DFT results

r2SCAN+rVV10 gives tetragonal Th3SbAs3 (P-4, No. 81) a magnetic moment per atom of 0.00 Bohr magnetons per atom. r2SCAN+U+rVV10 gives VO2(M1) (P21/c, No. 14) (remark: the magnetic order is undecided) a magnetic moment per atom of 0.33 Bohr magnetons per atom. r2SCAN+U gives TiV2O6 (Pnnm) a ΔHf of -2.73 eV per atom. r2SCAN meta-GGA predicts that tetragonal PtMn2 (I41/amd, No. 141) has a highest magnetic moment on any atom of 3.95 Bohr magnetons, a volume magnetization μ0M of 0.00 T, an absolute value of the spin polarization at EF of 0.00 % and a magnetic energy difference ΔE = E_other − EFM (lowest-energy other order) of -202 meV per magnetic atom. r2SCAN+rVV10 predicts that monoclinic In2Co3P4 (Pm, No. 6) (remark: the magnetic order is undecided) has a highest magnetic moment on any atom of 0.33 Bohr magnetons, a volume magnetization μ0M of 0.03 T, an absolute value of the spin polarization at EF of 18 % and a magnetic energy difference ΔE = E_other − EFM (lowest-energy other order) of 0.0 meV per magnetic atom. r2SCAN meta-GGA gives trigonal Ga3Fe2 (P-3m1, No. 164) a rigidity modulus of 60 GPa and a Young's modulus (Y) of 152 GPa. r2SCAN+rVV10 gives tetragonal AuLaSb2 (P4/nmm, No. 129) a ΔHf of -0.87 eV per atom. r2SCAN+rVV10 gives antiperovskite Ca3BiN (Pm-3m) a magnetic moment per atom of 0.00 Bohr magnetons per atom. Experiment gives MgGeO3 (Pbca) an optical gap of 5.68 eV (polycrystal, 295 K, diffuse reflectance). HSE06 hybrid DFT gives perovskite MgGeO3 (Pnma, No. 62) a calculated bandgap energy of 4.99 eV. r2SCAN+rVV10 predicts that tetragonal Cd3Hg2SeS4 (I-4m2, No. 119) has a volumetric mass density of 6.06 g/cm3, a decomposition energy (negative if stable) of 20 meV atom⁻¹ and an energy of cohesion of 2.60 eV per atom. r2SCAN linear response gives rhombohedral Mo2O3 (R-3c, No. 167) a magnon velocity vm calculated by the linear-response method of 120.6 km/s. r2SCAN+U predicts that triclinic NiGeRuO5 (P-1, No. 2) has a cell volume per atom of 9.9 Å^3/atom. r2SCAN meta-GGA gives the (321) surface plane of tetragonal La2SrTe4 (I-42d, No. 122) a surface energy σ of 0.50 J m-2. r2SCAN+U gives orthorhombic CuCa2O3 (Immm, No. 71) a compression modulus of 125 GPa. r2SCAN meta-GGA gives orthorhombic Be2BO6N (Pma2, No. 28) a cell volume per atom of 10.8 Å^3/atom. r2SCAN meta-GGA predicts that ε1-Cu3Ge (no spin) has a volumetric mass density of 8.84 g/cm3, an energy of cohesion of 3.88 eV per atom and a DOS at EF of 0.262 per eV per atom. r2SCAN meta-GGA predicts that LaY2AlO6 (Cmc21) has a volumetric mass density of 5.28 g/cm3, a decomposition energy (negative if stable) of 52 meV atom⁻¹ and an energy of cohesion of 6.97 eV per atom. r2SCAN+rVV10 gives trigonal ReInS3 (P-31m, No. 162) a volumetric mass density of 6.45 g/cm3, a decomposition energy (negative if stable) of 221 meV atom⁻¹, an energy of cohesion of 4.44 eV per atom and a DOS at EF of 0.36 per eV per atom. r2SCAN meta-GGA gives Sc2Fe3Rh (R-3m) a compression modulus of 133 GPa. r2SCAN meta-GGA gives monoclinic CrTaTi (C2/m, No. 12) (no spin) a cell volume per atom of 15.3 Å^3/atom. r2SCAN+rVV10 predicts that rhombohedral Sn8SeS7 (R3, No. 146) has a volumetric mass density of 4.95 g/cm3, a decomposition energy (negative if stable) of 54 meV atom⁻¹ and an energy of cohesion of 3.71 eV per atom. r2SCAN meta-GGA predicts that the (111) surface plane of cubic VPaBa2O6 (Fm-3m, No. 225) has an IP of 2.04 eV. HSE06 hybrid DFT gives Cd3In2S6 (R3) a calculated bandgap energy of 2.28 eV. r2SCAN meta-GGA gives tetragonal W9Si (P4/nmm, No. 129) a magnetic moment per atom of 0.00 Bohr magnetons per atom. r2SCAN+rVV10 predicts that the (111) surface plane of orthorhombic AuTh4As3 (Cmcm, No. 63) has a work function of 3.21 eV. r2SCAN+U predicts that SrMn3O4 (P21) has a ΔHf of -2.23 eV per atom. r2SCAN+U predicts that tetragonal FeSr3SbO7 (I4mm, No. 107) has a highest magnetic moment on any atom of 3.86 Bohr magnetons, a volume magnetization μ0M of 0.00 T and a magnetic energy difference ΔE = E_other − EFM (lowest-energy other order) of -198 meV per magnetic atom. DFT (PBEsol) predicts that the (10-12) surface plane of trigonal Sn2InV9 (P-3c1, No. 165) has a surface energy σ of 2.12 J m-2. r2SCAN meta-GGA predicts that trigonal NbYTlO2 (P3, No. 143) has a volumetric mass density of 7.70 g/cm3, a decomposition energy (negative if stable) of 156 meV atom⁻¹, an energy of cohesion of 5.89 eV per atom and a DOS at EF of 0.29 per eV per atom. HSE06 hybrid DFT gives rhombohedral TaHf12Sr4TlO32 (R-3, No. 148) a magnetic moment per atom of 0.00 Bohr magnetons per atom. r2SCAN meta-GGA gives YScMnNiIr (P2/c) a magnetic moment per atom of 0.00 Bohr magnetons per atom. r2SCAN+U gives triclinic ThScMnO5 (P-1, No. 2) a ΔHf of -3.37 eV per atom.